Q: What does r²SCAN give for FeRuAl2 (P2/m)?
A: The mean atomic volume is 13.0 Å^3/atom.

Q: What does r2SCAN+U give for RbNaPuBr6 (P-31c)?
A: The mean atomic volume is 39.6 Å^3/atom.

Task: estimate the r2SCAN+U result for AgFe3(CO3)4 (R32).
Answer: mean atomic volume 10.4 Å^3/atom

Task: estimate the r²SCAN result for Rh3Sn2Sb2 (P21/c).
Answer: mean atomic volume 20.9 Å^3/atom

Task: estimate the r2SCAN+rVV10 result for Bi4SnS7 (P21/m).
Answer: mean atomic volume 25.4 Å^3/atom

Task: estimate the r²SCAN result for Ti4MoCo3 (P4/mmm).
Answer: mean atomic volume 14.0 Å^3/atom

Task: estimate the r²SCAN result for LaIr3Zn2 (P6/mmm).
Answer: mean atomic volume 17.4 Å^3/atom

Q: What does r²SCAN give for CaSnB (P-6m2)?
A: The mean atomic volume is 20.1 Å^3/atom.

Q: What does r²SCAN give for BaSr2WN4 (Pmn21)?
A: The mean atomic volume is 20.4 Å^3/atom.

Experimentally, LiTi2O4 (Fd-3m) has a volume of 10.55 Å³/atom (diffraction).
Task: estimate the r2SCAN+U result for LiTi2O4 (C2/m).
Answer: mean atomic volume 10.8 Å^3/atom

Task: estimate the r²SCAN result for BaPt2Zn3 (Cmcm).
Answer: mean atomic volume 19.8 Å^3/atom

Task: estimate the r²SCAN result for CaLaCuGe3 (Fmmm).
Answer: mean atomic volume 22.0 Å^3/atom

Task: estimate the r²SCAN result for FeGa2Al6 (P-62m).
Answer: mean atomic volume 15.4 Å^3/atom

Q: What does r²SCAN give for Ca6Ag5 (Immm)?
A: The mean atomic volume is 27.1 Å^3/atom.

Task: estimate the r2SCAN+rVV10 result for FrHg3Cl7 (C2/m).
Answer: mean atomic volume 28.1 Å^3/atom

Q: What does r2SCAN+rVV10 give for ScPSe4 (P-1)?
A: The mean atomic volume is 25.2 Å^3/atom.

Task: estimate the r²SCAN result for CsPbRhF6 (Imma).
Answer: mean atomic volume 18.2 Å^3/atom

Task: estimate the r2SCAN+rVV10 result for CsTlHgSe2 (P2/c).
Answer: mean atomic volume 33.8 Å^3/atom

As measured, AgAl2OCl5 (Pbca) has a volume of 24.83 Å³/atom (diffraction).
Task: estimate the r²SCAN result for AgAl2OCl5 (Pbca).
Answer: mean atomic volume 25.3 Å^3/atom

Q: What does r²SCAN give for AuTaS2 (P-6m2)?
A: The mean atomic volume is 18.6 Å^3/atom.

Task: estimate the r²SCAN result for FeIr2 (P-3m1).
Answer: mean atomic volume 13.6 Å^3/atom

Task: estimate the r²SCAN result for Mn3Fe (Cmmm).
Answer: mean atomic volume 13.5 Å^3/atom

Q: What does r²SCAN give for SrRhPuO6 (P-31c)?
A: The mean atomic volume is 14.6 Å^3/atom.

Q: What does r²SCAN give for Ga7Sn (I4/mmm)?
A: The mean atomic volume is 19.3 Å^3/atom.